Pu2C3-type La$_2$C$_3$, +1.6% (001) biaxial strain, out-of-plane dimension fixed / PET-MAD-S 1.6 (machine-learned potential) / strain energy E$_s$: 5.652 meV per atom / average in-plane stress (σ$_{xx}$ + σ$_{yy}$)/2 (tensile > 0): 3.243 GPa
Al2AsSb (space group P3m1) / PBEsol / hole conductivity effective mass (directional harmonic mean): 0.248 m0 / shear modulus (VRH average): 32.13 GPa / E$_{VRH}$: 81.97 GPa / elastic constant C$_{11}$: 107.4 GPa / elastic constant C$_{12}$: 41.16 GPa
rhombohedral Ga$_2$ScInO$_6$ (space group R3, No. 146), -1% isotropic strain within the (0001) plane / PBEsol / lattice strain perpendicular to the (0001) planes: 0.886 %
hexagonal YSi$_2$, +3% isotropic strain within the (0001) plane / LDA / volume per atom: 18.7 Å^3/atom [lab value: unstrained YSi2 (P6/mmm): volume 17.53 Å³/atom (diffraction)]
trigonal MgZnSSe (space group P3m1, No. 156) / MACE-MPA-0 (machine-learned potential) / wavenumber of the lowest-lying optical phonon at the Brillouin zone centre (negative if imaginary): 72.43 1/cm
W2CoGa (space group Fm-3m) / WC / calculated E$_{gap}$: 0.00 eV
tetragonal Pb$_2$HfTiO$_6$ (space group P4mm, No. 99) / PBE+U / hole conductivity effective mass (directional harmonic mean): 0.551 m0
tetragonal Ca$_4$ZnO$_5$ (space group I4/mmm, No. 139), +1.6% uniaxial strain parallel to [001] / PBE / strain energy E$_s$: 1.612 meV per atom / uniaxial tensile stress (negative in compression): 2.506 GPa
Pb2SSe (space group P-4m2) / PBE / ρ$_{calc}$: 5.623 g/cm3 / average nearest-neighbor distance ⟨d$_{NN}$⟩: 2.906 Å / lattice parameter along the a axis: 4.791 Å / c-axis length: 6.760 Å / average nearest-neighbor distance at the 4-coordinate Pb site: 2.932 Å
orthorhombic Pb$_8$S$_2$Se$_3$Te$_3$ (space group Pmm2, No. 25) / SevenNet-l3i5 (machine-learned potential) (remark: without LO-TO splitting) / highest-frequency Γ mode without LO–TO splitting: 201 1/cm
hexagonal ordered Sn$_{0.75}$Si$_{0.25}$ (space group P6$_3$mc, No. 186) / r2SCAN / wavenumber of the lowest-lying optical phonon at the Brillouin zone centre (negative if imaginary): 31.06 1/cm
O3-KCrS$_2$, (10$\bar{1}$0)-layered antiferromagnetic order / PBE / maximum spin magnetic moment on a single atom: 2.831 μ_B / energy relative to the FM-initialized state: 40.63 meV per Cr atom [lab value: KCrS2 (R-3m): ordered moment 3.04 μB (powder, for Cr, neutron diffraction)]
rhombohedral Y$_2$PbTiO$_6$ (space group R32, No. 155) / MACE-MPA-0+D3(BJ) (machine-learned potential) (remark: without LO-TO splitting) / highest-frequency Γ mode without LO–TO splitting: 662 1/cm
NbWS$_4$, freestanding sheet, biaxial in-plane strain ε = +1.6% / PBE / work function: 5.93 eV
trigonal SnGeSi$_2$O$_8$ (space group P3m1, No. 156) / PBEsol / ΔH$_f$: -2.12 eV per atom
rock salt HoSb / r2SCAN / magnetic moment per atom: 1.98 Bohr magnetons per atom
rhombohedral ordered In$_{0.5}$Al$_{0.5}$Sb (space group R3m, No. 160) / PW91 (remark: doubtful: the gap is so narrow that the bands may be inverted) / hole conductivity effective mass (directional harmonic mean): 0.049 m0
A15 Nb$_3$Au, +4.5% uniaxial strain parallel to [110] / PET-OMAD-S (machine-learned potential) / volume per atom: 17.5 Å^3/atom [lab value: unstrained Nb3Au (Pm-3n): volume 17.66 Å³/atom (diffraction)]
tetragonal Mg$_2$VAu$_5$B$_2$ (space group P4/mbm, No. 127) / PBE / magnetic moment per atom: 0.00 Bohr magnetons per atom
Ba3EuSi8 (space group Cmmm) / SevenNet-l3i5 (machine-learned potential) (remark: without LO-TO splitting) / highest-frequency Γ mode without LO–TO splitting: 344 1/cm
orthorhombic ordered Sn$_{0.5}$Si$_{0.5}$O$_2$ (space group Cmmm, No. 65) / SevenNet-l3i5+D3(BJ) (machine-learned potential) / wavenumber of the lowest-lying optical phonon at the Brillouin zone centre (negative if imaginary): 135.7 1/cm
tetragonal InLiO (space group P4/mmm, No. 123) / PBEsol / ΔH$_f$: -1.17 eV per atom
rhombohedral BaCdS$_2$ (space group R$\bar{3}$m, No. 166), at a pressure of 6 GPa / PBE / volume per atom: 24.1 Å^3/atom [lab value: BaCdS2 (Pnma) at ambient pressure: volume 26.38 Å³/atom (diffraction)]
CuPt-ordered GaP$_{0.5}$As$_{0.5}$, +0.75% isotropic strain within the (11$\bar{2}$0) plane / PBE / strain energy E$_s$: 1.164 meV per atom / average in-plane stress (σ$_{xx}$ + σ$_{yy}$)/2 (tensile > 0): 1.129 GPa
trigonal ordered In$_{0.5}$Ga$_{0.5}$P (space group P3m1, No. 156) / PBEsol (remark: doubtful) / orientationally averaged electronic relative permittivity ε$_r$,∞: 10.97 / orientationally averaged refractive index in the long-wavelength limit: 3.312
trigonal In$_2$GaN$_3$ (space group P3m1, No. 156) / PW91 (remark: doubtful: the gap is so narrow that the bands may be crossed or inverted) / calculated min. direct gap: 0.024 eV
monoclinic Ga$_7$BAs$_8$ (space group Pm, No. 6) / r2SCAN / ρ$_{calc}$: 5.320 g/cm3 / average nearest-neighbor distance ⟨d$_{NN}$⟩: 2.333 Å / lattice parameter along the a axis: 6.454 Å / b-axis length: 7.838 Å / c-axis length: 6.775 Å / conventional unit cell angle β: 90.02 deg
monoclinic In$_2$BiSbTe$_4$ (space group C2/m, No. 12) / PBEsol / bulk modulus B: 40 GPa
monoclinic NiPd (space group C2/m, No. 12) / EAM (force field) / shear modulus (VRH average): 44.44 GPa / E$_{VRH}$: 121.7 GPa / VRH Poisson's ratio: 0.369 / longitudinal wave speed c$_L$ in a polycrystal: 4.529 km/s / polycrystalline transverse sound velocity: 2.062 km/s / elastic Debye temperature θ$_D$: 293.4 K
MnFePtPd (space group Pmmm), at 5 GPa / PBE / electronic density of states near the Fermi level (within about 0.4 eV): 0.787 states/eV per atom / maximum spin magnetic moment on a single atom: 3.373 μ_B
trigonal MoSiC$_2$ (space group P3m1, No. 156) / PET-MAD-S 1.6 (machine-learned potential) / volume per atom: 11.5 Å^3/atom
tetragonal NaLaPb$_2$O$_6$ (space group I$\bar{4}$2m, No. 121) / PBE / volume per atom: 15.0 Å^3/atom